PBEsol predicts that IrNiSi2 (Pmm2) has a density of states within about 0.2 eV of the Fermi energy of 0.285 states/eV per atom, an average Fermi velocity of 5.437 10⁵ m/s, a G_VRH of 100.6 GPa, an E_Hill of 262.1 GPa, a ν_VRH of 0.302 and a polycrystalline longitudinal sound velocity of 5.887 km s⁻¹.

PBE predicts that K2NaNb2O9Ta (Pm) has an average volume per atom of 13 A^3/atom.

PBEsol predicts that Cd substituting for Ga (site 4 of 4) in a sheet of Ga4Se3S (1 in 16) has a total magnetic moment per cell of 1 Bohr magnetons and a largest local magnetic moment (spin contribution) of 0.096 Bohr magnetons.

rev-vdW-DF2 predicts that a freestanding sheet of r-BN (3-layer) has a calculated minimum vertical band gap of 4.402 eV. Experiment gives BN (hexagonal (h-BN), P63/mmc) a smallest direct gap of 6.45 eV (film, doped, 300 K, photocurrent excitation spectroscopy).

PBEsol+D3 predicts that the As2Ga3P(100) surface (I-4m2) (7.9 Å thin film) has an ionization potential of 5.0 eV.

optB88-vdW predicts that the Ag_Zn defect (site 1 of 2) in O3Pb2Zn (P4mm) (1 of 4 replaced) (remark: doubtful: it includes the strain energy of another functional's geometry) has a substitutional energy of 2.1 eV.

PBE gives hexagonal CrSi2 a calculated largest E_g near the Fermi energy of 0.349 eV and a calculated HOMO-LUMO gap of 0.349 eV. In the lab, it shows a band gap of 0.35 eV (C40, thermal gap, resistivity and Hall effect).

PBE+D3(BJ) predicts that a sheet of BiSb3S3Te3 (Cm) (2 layers) (remark: doubtful) has an EA of 5.6 eV.